Computed values

| crystal | symmetry | system | method | volume [Å³ per atom] | expt. |
|---|---|---|---|---|---|
| PbCdSTe | P4/mmm | pressurized to 0.5 GPa | PET-OMat-S (machine-learned potential) | 28.5 | - |
| TiCr3O6 | R3 | - | MACE-MPA-0 (machine-learned potential) | 10.7 | - |
| GaBNP | Cm | - | PET-MAD-S 1.6 (machine-learned potential) | 12.1 | - |
| wurtzite indium mononitride | - | - | GGA-PBE | 16.1 | volume = 15.39 Å³/atom (diffraction) |
| In5Ga3S8 | P3m1 | - | r²SCAN+D3(BJ) | 24.4 | - |
| PbTiN2 | P3m1 | - | PBE+D3(BJ) | 17.1 | - |
| tetragonal strontium titanium oxide | I4/mcm | - | r²SCAN | 11.9 | volume = 11.84 Å³/atom (diffraction) |
| WMo5 | C2/m | - | GGA-PBEsol | 15.4 | - |
| B6P | R-3m | at 3 GPa | LDA | 8.4 | - |
| cadmium(II) sulfide | P63mc | pressurized to 3 GPa | PET-MAD-S 1.6 (machine-learned potential) | 24.2 | CdS (F-43m) at ambient pressure: volume = 24.81 Å³/atom (diffraction) |
| IrCo2 | P3m1 | -2% isotropic strain within the (0001) plane | PET-OMat-S (machine-learned potential) | 12.0 | - |
| PbTi2ZrO6 | P4/mmm | - | MACE-MPA-0 (machine-learned potential) | 12.0 | - |
| SnSi3O8 | R3m | - | rigid-ion Morse (force field) | 19.6 | - |
| LiGa | Fd-3m | - | r²SCAN | 14.9 | volume = 14.67 Å³/atom (diffraction) |
| IrAl3 | Pmm2 | - | GGA-PBEsol | 14.4 | - |
| dhcp aluminium | - | - | EAM (force field) | 16.9 | Al (Fm-3m): volume = 16.41 Å³/atom (diffraction) |
| Ge5SiN8 | I-4 | +3% isotropic strain within the (001) plane | GGA-PBE | 11.6 | - |
| InGaAl2P4 | Pmm2 | - | GFN1-xTB (tight binding) | 22.7 | - |
| Sr2CuTl2O6 | Cmce | -0.8% strain applied along the [010] axis | GGA-PBEsol | 14.3 | - |
| SnSiO4 | Pc | - | LDA | 15.2 | - |
| trigonal Te | P3121 | +0.75% biaxial strain in the (0001) plane | r²SCAN+D3(BJ) | 34.2 | unstrained Te (P3121): volume = 33.99 Å³/atom (diffraction) |
| B2 YRh | - | - | r²SCAN | 20.0 | volume = 19.77 Å³/atom (diffraction) |
| Rb2CdSnIBr5 | Pmmm | - | PET-OMat-S (machine-learned potential) | 39.1 | - |
| SnGe | I-4m2 | +1% biaxial strain in the (110) plane | r²SCAN | 23.3 | - |
| Ni3Au3Sn2 | R-3m | +1% isotropic strain within the (10-10) plane | r²SCAN | 16.3 | - |
| K2Fe2Ta4O13 | C2/m | - | PBE+U | 14.6 | - |
| MgCdTe2 | P3m1 | +1.5% isotropic strain within the (0001) plane | PET-MAD-S 1.6 (machine-learned potential) | 35.1 | - |
| Sn2GeSi | C2/m | +1.5% isotropic strain within the (100) plane | GGA-PBE | 29.3 | - |
| CdSb | Pbca | -1% biaxial strain in the (010) plane | PET-OMAD-S (machine-learned potential) | 28.0 | unstrained CdSb (Pbca): volume = 28.46 Å³/atom (diffraction) |
| VNbCN | P3m1 | - | GGA-PBE | 9.9 | - |
| NaLiS2 | P-6m2 | - | MACE-MPA-0+D3(BJ) (machine-learned potential) | 18.4 | - |
| Si3C5 | P-43m | - | GGA-PBE | 9.3 | - |